We ran PBE on the (11-20) surface of InGaSb2 [P3m1] (6.7 Å film) and found that its calculated minimum direct band gap is 0.938 eV. In the lab, bulk Ga0.5In0.5Sb (alloy, F-43m) shows a band gap of 0.34 eV. When ZnTeO₄ [Pnma] is calculated with HSEsol, the calculated minimum direct band gap is 2.675 eV. When wurtzite AlP [P6₃mc] is calculated with HSE06@PBE, the calculated minimum direct band gap is 3.225 eV. Experiment gives AlP (F-43m) a smallest direct gap of 3.62 eV (experimental value from Madelung's handbook). When a 2D sheet of Janus SnSSe [P3m1] (layer number N = 1) is calculated with r²SCAN+rVV10, the calculated minimum direct band gap is 1.732 eV. We ran PBE on the (100) surface of Hg3SeTe2 [I-4m2] (6.8 Å film) and found that its calculated minimum direct band gap is 0.608 eV. We ran HSE06@PBE on a (11-20)-oriented 4H-ZnS surface (3.8 Å thick film) and found that its calculated minimum direct band gap is 4.194 eV. In experiments on bulk ZnS (4H, P63mc), the band gap is 3.85 eV. We ran HSE06@PBE on a 2D sheet of ordered MoS₁.₅Se₀.₅ [Pmn2₁] (layer number N = 1) and found that its calculated minimum direct band gap is 2.279 eV. When the (11-20) surface of CuPt-ordered InAlP2 [R3m] (10.1 Å film) is calculated with HSE06@PBE, the calculated minimum direct band gap is 2.122 eV. In experiments on Al0.5In0.5P (alloy, F-43m), the smallest direct gap is 2.69 eV (film, 5 K). When the (11-20) surface of AgInGe2O6 [R-3] (5.2 Å film) is calculated with HSE06@PBE, the calculated minimum direct band gap is 2.732 eV. We ran HSE06@PBE on a (110) film of AlN (about 11 Å thick, with In for the outermost Al) and found that its calculated minimum direct band gap is 1.396 eV. We ran HSE06@PBE on a (100)-oriented ordered Sn₀.₅Ge₀.₅O₂ surface [Cmmm] (12.9 Å thick film) and found that its calculated minimum direct band gap is 2.391 eV. When ordered SnS₁.₅Se₀.₅ [Cm] is calculated with HSE06@PBE, the calculated minimum direct band gap is 1.920 eV. We ran HSEsol on a (101)-oriented Sc₂BiO₄Br surface [P4/mmm] (3.6 Å thick film) and found that its calculated minimum direct band gap is 4.117 eV. We ran LDA (VWN) on a sheet of Hf2SSe3 [Pm] (1 layer) and found that its calculated minimum direct band gap is 0.611 eV. In experiments on bulk Hf2SSe3 (alloy, P-3m1), the band gap is 1.35 eV (300 K, optical absorption edge). We ran PBEsol on the (11-20) surface of MgZn3S2Se2 [P3m1] (7.8 Å film) and found that its calculated minimum direct band gap is 2.409 eV. When the (10-10) surface of wurtzite InN [P63mc] (9.2 Å film) is calculated with PBE+D3, the calculated minimum direct band gap is 0.468 eV. In experiments on bulk InN (P63mc), the band gap is 0.7 eV (approximate).